Simulation summary

crystal  space group  case  theory  atomic volume [Å^3/atom]  experimental value
InPt2Mg  I4/mmm, #139  -1.5% biaxial strain parallel to (001)  r2SCAN-L  16.6  -
Ir2RhSc  P4/mmm, #123  -  DFT-HSE06  14.8  -
PtCuY2  Fm-3m, #225  -  DFT-PBEsol  20.3  -
NiTiSb  P63mc, #186  -  DFT (LDA)  15.7  NiTiSb (F-43m): volume 16.92 Å³/atom (diffraction)
Cu4Hg  I4/m, #87  uniaxial strain ∥ [110]: +2%  SG4  13.2  -
Ga2InP3  Cmc21, #36  -  PET-OMAD-S (machine-learned potential)  21.8  -
Zn2La2AsSbO2  P4mm, #99  -  r2SCAN+rVV10  19.9  -
BaSbBiO6  P312, #149  -  DFT-PBEsol  16.5  -
Cr3Si-type PtTa3  -  -  DFT-HSE06  17.2  -
hexagonal-diamond germanium  -  -  BLYP  25.7  Ge (Fd-3m): volume 22.63 Å³/atom (diffraction)
Ga6N2P3As  P3m1  +3% biaxial strain in the (0001) plane  DFT-PBEsol  18.3  -
Co2RuV  P4/mmm, #123  -  DFT-PBEsol  11.4  -
In5MgO8  F-43m, #216  -  MACE-MPA-0 (machine-learned potential)  13.9  -
2H-barium nickelate  P63/mmc, #194  +3% biaxial strain parallel to (0001)  DFT-r2SCAN  13.9  unstrained BaNiO3 (P63/mmc): volume 13.20 Å³/atom (diffraction)
ZnSrSbH  P3m1, #156  -  DFT-PBEsol  20.4  -
Cs2GeF2Cl4  I4/mmm, #139  -  DFT (LDA)  25.1  -